Crystal  Space group  Case  experimental value  Functional  Remark  Mean atomic volume [A^3/atom]
Ca2P  R-3m  -  -  rev-vdW-DF2  -  34.0
corundum V2O3  R-3c  -  volume 9.91 Å³/atom (diffraction)  HSE06 hybrid DFT  doubtful: it relaxed to a cell whose proportions differ from the given one's by over 8%  10.1
α-Ta2C  P-3m1  -  volume 13.77 Å³/atom (293 K, diffraction)  DFT-LDA  -  13.5
gallium tantalate (GaTaO4)  Cmmm  uniaxially strained by +1% along [010]  -  vdW-DF2  -  11.9
infinite-layer CaCuO2  -  (110) biaxial strain, ε = +1.6%  -  optB86b-vdW  -  12.0
Cs2SeSO5  P1  -  -  DFT (PBEsol)  -  23.7
SnHf3O8  Immm  -  -  MS-PBEl  -  12.5
silicon ditelluride (SiTe2)  I-42d  -  -  OFR2  -  33.0
Sc3Pt2Al  Immm  -  -  SOGGA  -  18.4
SnGe3  R-3m  -  -  SevenNet-l3i5 (machine-learned potential)  -  26.5
Mg2LuNbO6  R3  -  -  r2SCAN meta-GGA  -  11.4
Cd2SnGeAs4  I-42m  -  -  MS1  -  26.9